When SrNi2B2N (space group I4/mmm) is calculated with SevenNet-0 (machine-learned potential), the V/N is 12 Å³/atom.
We ran MS1 on ScCuSSe (space group P3m1) and found that its V/N is 20 Å³/atom.
When C11b Cr2Al (space group I4/mmm) (uniaxial [100] strain of -1%) is calculated with HSE12, the V/N is 12 Å³/atom.
We ran DFT (LDA) on the rubidium sodium magnesium oxide RbNaMgO2 (space group C2/c) (at a pressure of 5 GPa) and found that its V/N is 14 Å³/atom.
We ran DFT-PBEsol on the Hg-Cu compound HgCu4 (space group I4/m) (uniaxial [110] strain of -1%) and found that its V/N is 13 Å³/atom.
We ran DFT-PBEsol on the sodium actinium yttrium sulfide Na2AcYS4 (space group P2/m) (at a pressure of 1.5 GPa) and found that its V/N is 24 Å³/atom.
When the La-Hf-Zn-In compound LaHf2Zn3In6 (space group C2/m) is calculated with hybrid DFT (HSE06), the V/N is 22 Å³/atom.
We ran DFT (r2SCAN) on ordered AlSb0.25As0.75 (space group Pm-3m) and found that its V/N is 20 Å³/atom.
We ran r2SCAN+D3(BJ)-ATM on SrCaAuSb (space group I-4m2) and found that its V/N is 28 Å³/atom.
When NOClF4 (space group I4cm) (at a pressure of 3 GPa) is calculated with PET-OMAD-S+D3(BJ) (machine-learned potential), the V/N is 13 Å³/atom.
We ran hybrid DFT (HSE06) on the cadmium bismuth iodide Cd3BiI3 (space group Pm) and found that its V/N is 44 Å³/atom.
We ran MACE-MPA-0 (machine-learned potential) on the Pd-Hg compound Pd5Hg (space group C2/m) and found that its V/N is 16 Å³/atom.
When Mg2CdZn2O5 (space group R-3m) is calculated with DFT (r2SCAN), the V/N is 10 Å³/atom.
We ran N12 on the gold bismuth sulfide AuBiS2 (space group R-3m) and found that its V/N is 28 Å³/atom.
We ran DFT-PBEsol on the Ru-Cu-Al compound RuCu2Al (space group F-43m) and found that its V/N is 12 Å³/atom.
When the Zn-Cu compound ZnCu2 (space group Fd-3m) is calculated with HSE12s, the V/N is 14 Å³/atom.
When Ag2CuSbTe4 (space group I-42m) (uniaxial [100] strain of +1%) is calculated with DFT (r2SCAN), the V/N is 31 Å³/atom.
When the barium scandium bismuth oxide Ba2ScBiO6 (space group R-3) ((0001) biaxial strain, ε = +2%) is calculated with DFT-PBEsol, the V/N is 15 Å³/atom.
We ran rMS-RPBEl on ordered CdS0.25Te0.75 (space group I-42m) and found that its V/N is 33 Å³/atom.
We ran PET-OMat-S+D3(BJ) (machine-learned potential) on Sc2YAl2N5 (space group R3m) (+3% biaxial strain in the (0001) plane) and found that its V/N is 11 Å³/atom.
We ran SevenNet-0 (machine-learned potential) on the strontium aluminum oxide Sr2AlO4 (space group I4/mmm) and found that its V/N is 13 Å³/atom.
When InAl6Sb3As4 (space group C2/m) (at a pressure of 4 GPa) is calculated with DFT-PBEsol, the V/N is 20 Å³/atom.
Experiment gives GeP (C2/m) a volume of 20.75 Å³/atom (90 K, diffraction). We ran PBEsol+D3(BJ) on GeP (germanium phosphide) (space group R-3m) and found that its V/N is 20 Å³/atom.
When the calcium magnesium vanadium iodide CaMgVI6 (space group P312) is calculated with HSE06+D3, the V/N is 37 Å³/atom.
We ran OFR2 on the Pt-Cd compound Pt5Cd (space group P4/mmm) and found that its V/N is 16 Å³/atom.
We ran DFT (r2SCAN) on the Zr-Ti-Pd compound ZrTiPd (space group P4/nmm) ((001) biaxial strain, ε = -1.6%) and found that its V/N is 18 Å³/atom.
We ran DFT (r2SCAN) on MgAs2O6 (space group P-31m) (uniaxial [11-20] strain of -1.6%) and found that its V/N is 10 Å³/atom.
When BeCu2PbSe4 (space group I-42m) is calculated with PET-OMAD-S (machine-learned potential), the V/N is 22 Å³/atom.
Experimentally, In2Te5 (C2/c) has a volume of 35.19 Å³/atom (diffraction). When diindium pentatelluride(I) is calculated with optB88-vdW (remark: doubtful), the V/N is 37 Å³/atom.
When ordered TiAuCuIn0.5Al0.5 (space group P-4m2) is calculated with rVV10, the V/N is 17 Å³/atom.
When CdZn2S2Se (space group I-4m2) (at 2 GPa) is calculated with MS0, the V/N is 22 Å³/atom.
When L12 FePd3 (space group Pm-3m) is calculated with EAM (force field), the V/N is 14 Å³/atom.